In experiments on Fe2O3 (R-3c), the formation enthalpy is -196.5 kcal/mol (hematite, 298 K). Calculations on alpha-ferric oxide (space group R-3c) with PBE+U yield an energy of formation of -1.65 eV per atom. Experimentally, TmAs (Fm-3m) has a formation enthalpy of -72.8 kcal/mol, or -1.58 eV/atom (NaCl structure). With vdW-DF3-opt2, we obtain for rocksalt thulium arsenide (space group Fm-3m) an energy of formation of -1.56 eV per atom. Experiment gives As2Te3 (C2/m) a formation enthalpy of -37.7 kJ/mol (monoclinic, 298.15 K). Calculations on monoclinic arsenic telluride with rev-vdW-DF2 yield an energy of formation of -0.01 eV per atom. With r²SCAN+D4, we obtain for Li2Pt3B (space group P4332) an energy of formation of -0.59 eV per atom. Experimentally, Ti2O3 (R-3c) has a formation enthalpy of -1521 kJ/mol (trigonal, 298 K). Calculations on corundum-type titanium(III) oxide with optB88-vdW yield an energy of formation of -3.19 eV per atom. With rev-vdW-DF2, we obtain for monoclinic Al13Fe4 an energy of formation of -0.34 eV per atom. Calculations on Na2CdGe2S6 (space group Cc) with r²SCAN-L yield an energy of formation of -0.79 eV per atom. With GGA-PBEsol, we obtain for A15 AuNb3 an energy of formation of -0.13 eV per atom. In experiments on Cs2CrO4 (Pnma), the formation enthalpy is -1430 kJ/mol, or -2.12 eV/atom (298 K, thermochemical tables). Calculations on cesium chromate (Cs2CrO4) (space group Pnma) with PBE0 yield an energy of formation of -1.87 eV per atom. Calculations on orthorhombic perovskite samarium scandate with GGA-PBEsol yield an energy of formation of -3.60 eV per atom. With r²SCAN, we obtain for In3CuK2Se6 (space group C2/c) an energy of formation of -0.93 eV per atom. When LuPO4 (I41/amd) is measured, the formation enthalpy is -1956 kJ/mol (powder, 298.15 K, oxide-melt solution calorimetry). With vdW-DF-cx, we obtain for zircon-type LuPO4 (space group I41/amd) an energy of formation of -3.09 eV per atom.